DFT results

According to WC, In$_{5}$Te$_{6}$ (space group C2/m, no. 12) (under biaxial strain of -4.5% in the (010) plane) has an electronic DOS in a window of about ±0.4 eV centered on the Fermi energy of 0.300 states/eV per atom.
According to DFT-PBEsol, Pd$_{11}$Hf$_{9}$ (space group I4/m, no. 87) (lattice parameters set to Hf$_{9}$Ni$_{11}$ values) has an electronic DOS in a window of about ±0.4 eV centered on the Fermi energy of 0.706 states/eV per atom.
At the DFT-PBEsol level, In3Ga3AsSb5 (space group Pmm2) shows an electronic DOS in a window of about ±0.4 eV centered on the Fermi energy of 0.387 states/eV per atom.
According to optB88-vdW, NiCu$_{3}$Ti$_{12}$ (space group I4/mmm, no. 139) has an electronic DOS in a window of about ±0.4 eV centered on the Fermi energy of 1.079 states/eV per atom.
At the DFT-PBEsol level, PbMo$_{3}$O$_{8}$ (space group Immm, no. 71) shows an electronic DOS in a window of about ±0.4 eV centered on the Fermi energy of 0.509 states/eV per atom, a spin polarization ratio near the Fermi energy of 9.56 % and a maximum atom-resolved spin moment of 0.780 μB.
At the r2SCAN+D3(BJ) level, SnGa$_{5}$Ba$_{5}$ (space group P$\bar{6}$m2, no. 187) shows an electronic DOS in a window of about ±0.4 eV centered on the Fermi energy of 0.350 states/eV per atom.
According to r2SCAN+rVV10, Zn$_{3}$AuPdNi (space group I4/mmm, no. 139) has an electronic DOS in a window of about ±0.4 eV centered on the Fermi energy of 0.307 states/eV per atom.
At the PBEsol+SOC level, CrGaBr2F (space group P4/mmm) (spins ferromagnetic) shows an electronic DOS in a window of about ±0.4 eV centered on the Fermi energy of 0.174 states/eV per atom, a maximum atom-resolved spin moment of 3.601 μB and a maximum absolute local orbital moment of 0.003 μB.
According to DFT-r2SCAN, Cu$_{13}$Pd$_{2}$ (space group P$\bar{1}$, no. 2) (under biaxial strain of +3% in the (001) plane) has an electronic DOS in a window of about ±0.4 eV centered on the Fermi energy of 0.299 states/eV per atom, an elastic strain energy of 10.51 meV/atom and an average in-plane stress (tensile positive) of 3.955 GPa.
At the BLYP level, Ni$_{3}$CuIr$_{4}$ (space group P$\bar{1}$, no. 2) shows an electronic DOS in a window of about ±0.4 eV centered on the Fermi energy of 1.305 states/eV per atom.
At the r2SCAN+rVV10 level, Pt$_{6}$TeSe$_{7}$ (space group Cm, no. 8) shows an electronic DOS in a window of about ±0.4 eV centered on the Fermi energy of 0.320 states/eV per atom.
Measurements on Sr2CuFeO3Se (P4/nmm) find an ordered moment of 4.07 μB (for Fe, 1.5 K, neutron powder diffraction). According to vdW-DF-C09, Sr2CuFeO3Se (space group P4/nmm) has an electronic DOS in a window of about ±0.4 eV centered on the Fermi energy of 0.374 states/eV per atom, a spin polarization ratio near the Fermi energy of -64.07 % and a maximum atom-resolved spin moment of 3.497 μB.